Simulation summary

DFT-r2SCAN predicts that WMo2BC (space group Cmcm) has a density of 11.40 g/cm³, an energy above competing phases of 49 meV/atom, a cohesive energy of 6.84 eV/atom and a states at Fermi level of 0.42 per eV per atom.

harmonic phonons (r2SCAN+rVV10, with PBE+U's Born charges) predicts that LiReMn<sub>2</sub>H<sub>6</sub> (space group Fm-3m, no. 225) has a lowest optical phonon at Γ (negative if imaginary) by r2SCAN of -549 cm⁻¹, a highest phonon at Γ without the LO shift by r2SCAN of 2273 cm⁻¹, a lowest phonon among the waves that double the cell (negative if imaginary) by r2SCAN of -537 cm⁻¹, a most imaginary phonon (negative, or 0 if there is none) by r2SCAN of -549 cm⁻¹ and a top of the phonon spectrum by r2SCAN of 2273 cm⁻¹.

DFT-r2SCAN gives Rb<sub>2</sub>TaIBr<sub>6</sub> (space group Fd-3m, no. 227) a volume of 44.6 Å³/atom.

r2SCAN+rVV10 predicts that K2NaYBi2 (space group P-4m2) has a net moment of 0.00 μB/atom.

DFT-r2SCAN gives KSn2As2 (space group P63/mmc) a density of 4.95 g/cm³, an energy above competing phases of 19 meV/atom, a cohesive energy of 2.97 eV/atom and a states at Fermi level of 0.33 per eV per atom.

r2SCAN+rVV10 gives BiHgOBr (space group P4/nmm, no. 129) a net moment of 0.00 μB/atom.

DFT-r2SCAN gives CeIr<sub>6</sub>B<sub>5</sub> (space group P-6, no. 174) a volume of 12.2 Å³/atom.

r2SCAN+U gives Rb<sub>3</sub>Co<sub>4</sub>O<sub>8</sub> (space group P-4, no. 81) a density of 3.98 g/cm³.

DFT-r2SCAN gives AgAu<sub>3</sub>Sn (space group P2<sub>1</sub>/m, no. 11) (nonmagnetic calculation) a shear modulus of 16 GPa and a Young's modulus of 44 GPa.

DFT-PBE predicts that Pt<sub>2</sub>Ge (space group Fm-3m, no. 225) has a net moment of 0.00 μB/atom.

DFT-HSE06 gives Li2ZnSiO4 (space group Pc) a calculated least direct gap of 6.07 eV.

r2SCAN+rVV10 gives Bi2HgSe4 (space group Cmc21) a bulk modulus of 32 GPa.

DFT-r2SCAN gives K<sub>5</sub>AgBi<sub>2</sub> (space group P6<sub>3</sub>/mmc, no. 194) a volume of 42.2 Å³/atom.

PBEsol, quasi-harmonic to first order predicts that chalcopyrite-type CuPN<sub>2</sub> has a mean linear thermal expansion at 300 K by PBEsol of 7.0 10⁻⁶/K, a mean linear thermal expansion from 300 to 1000 K by PBEsol of 8.6 10⁻⁶/K, a mean Grüneisen parameter at 300 K by PBEsol of 1.62 and a thermal pressure coefficient at 300 K by PBEsol of 4.57 MPa/K.

DFT-r2SCAN predicts that CeCuGe (space group P6<sub>3</sub>/mmc, no. 194) (remark: the magnetic order is undecided) has a net moment of 0.34 μB/atom. Measurements on it find a saturation moment per atom of 0.4 μB (powder, 4.2 K, magnetization to 35 T extrapolated to zero field).

r2SCAN+U fit to orders predicts that Rb<sub>2</sub>NiMnCl<sub>6</sub> (space group P4/mmm, no. 123) has a magnon bandwidth by the fit to orders of 98 meV, a Curie-Weiss temperature by the fit to orders of -240 K, a magnon speed by the fit to orders of 12.1 km/s and a mean-field Néel temperature by the fit to orders of 315 K.

DFT-HSE06 gives TlCdI<sub>3</sub> (space group Cmcm, no. 63) a calculated band gap of 2.85 eV.

DFT-r2SCAN predicts that TiVMn<sub>2</sub>Ga (space group I4mm, no. 107) has a shear modulus of 63.4 GPa and a Young's modulus of 156 GPa.

r2SCAN+rVV10 predicts that ThOsI (space group P6<sub>3</sub>/mmc, no. 194) (remark: the magnetic order is undecided) has a net moment of 0.19 μB/atom.

DFT-r2SCAN gives chalcopyrite LiInSe<sub>2</sub> (space group I-42d, no. 122) a density of 4.41 g/cm³, an energy above competing phases of -83 meV/atom and a cohesive energy of 3.31 eV/atom. When LiInSe2 (orthorhombic, Pna21) is measured, the density is 4.47 g/cm³.

DFT-r2SCAN predicts that NaMnTe<sub>2</sub> (space group P-3m1, no. 164) has a density of 5.10 g/cm³, an energy above competing phases of 33 meV/atom, a cohesive energy of 2.93 eV/atom and a states at Fermi level of 0.54 per eV per atom. Experimentally, NaMnTe2 (P3m1) has a density of 4.068 g/cm³ (single crystal, X-ray density, single-crystal X-ray diffraction).

DFT-PBE predicts that Nb<sub>2</sub>VAu (space group Ama2, no. 40) has a volume of 16.9 Å³/atom.

DFT-r2SCAN gives WCo (space group P4/mmm, no. 123) a density of 15.21 g/cm³, an energy above competing phases of 130 meV/atom, a cohesive energy of 6.22 eV/atom and a states at Fermi level of 0.43 per eV per atom.

DFT-r2SCAN predicts that Th(PO<sub>4</sub>)F (space group P2<sub>1</sub>/c, no. 14) has a net moment of 0.00 μB/atom.

r2SCAN+rVV10 predicts that CoRuP (space group Pnma) has a density of 8.46 g/cm³, an energy above competing phases of 155 meV/atom, a cohesive energy of 5.43 eV/atom and a states at Fermi level of 0.35 per eV per atom.

DFT-r2SCAN predicts that LiScTiO<sub>4</sub> (space group Cm, no. 8) has a volume of 10.8 Å³/atom.

DFT-r2SCAN predicts that Na<sub>2</sub>AuTl (space group Pnma, no. 62) has a volume of 24.5 Å³/atom.

DFT-r2SCAN gives Lu2Ir3Si5 (space group Ibam) a calculated band gap of 0.00 eV.

r2SCAN+rVV10 gives SrTa<sub>2</sub>O<sub>6</sub> (space group Pbcn, no. 60) a density of 7.60 g/cm³, an energy above competing phases of 44 meV/atom and a cohesive energy of 7.27 eV/atom.

DFT-PBE predicts that GdZrTl (space group P6<sub>3</sub>/mmc, no. 194) has an energy of formation of -0.11 eV/atom.

DFT-r2SCAN predicts that UBeSi (space group P6<sub>3</sub>/mmc, no. 194) has a volume of 17.6 Å³/atom.

r2SCANh gives K<sub>3</sub>Mg<sub>4</sub>Se<sub>4</sub>Br<sub>3</sub> (space group Pmc2<sub>1</sub>, no. 26) a net moment of 0.00 μB/atom.